Simulation summary

## Cd3ZnS2Se2 (space group R3m)
r²SCAN results
volume: 25.5 Å³ per atom

## TiNbAu (space group P4/nmm), +2.4% uniaxial strain along [100]
r²SCAN results
volume: 17.4 Å³ per atom

## stannite Cu2CdGeSe4 (space group I-42m)
PBEsol results
volume: 22.7 Å³ per atom

## AlSbSiS (space group P3m1, No. 156)
r²SCAN+D3(BJ) results
volume: 25.4 Å³ per atom

## CsNa2SbSe2S2 (space group Fmm2)
PBEsol results
volume: 30.2 Å³ per atom

## Rh₂CuTi₃ (space group P4/mmm, No. 123)
PBEsol results
volume: 14.3 Å³ per atom

## CoB (space group Cmcm, No. 63)
optB88-vdW results
volume: 7.8 Å³ per atom
measured: CoB (Pnma): volume 7.86 Å³/atom (diffraction)

## 1T-PtSe₂ (space group P-3m1, No. 164)
rVV10 results
volume: 21.8 Å³ per atom
measured: volume 20.18 Å³/atom (diffraction)

## SnGe₂Te₆ (space group C2/c, No. 15)
r²SCAN results
volume: 36.8 Å³ per atom

## ZnNiGe (space group P4/nmm, No. 129)
MACE-MPA-0 (machine-learned potential) results
volume: 14.6 Å³ per atom

## 4H-Ge (space group P6₃/mmc, No. 194), -2.4% uniaxial strain along [11-20]
LDA results
volume: 22.3 Å³ per atom
measured: unstrained Ge (Fd-3m): volume 22.63 Å³/atom (diffraction)

## AgPt₅ (space group Cmmm, No. 65)
HSE06 results
volume: 15.4 Å³ per atom

## NbTaAu₂Ag₄S₈ (space group P-4m2, No. 115)
PET-MAD-S 1.6 (machine-learned potential) results
volume: 27.4 Å³ per atom

## Heusler MnCo2Ti (space group Fm-3m)
PBEsol results
volume: 11.9 Å³ per atom

## Zn4SeS2Te (space group I-4), -2% biaxial strain in the (100) plane
r²SCAN results
volume: 22.0 Å³ per atom

## Zn₅MgS₄Se₂ (space group P3m1, No. 156)
r²SCAN results
volume: 21.1 Å³ per atom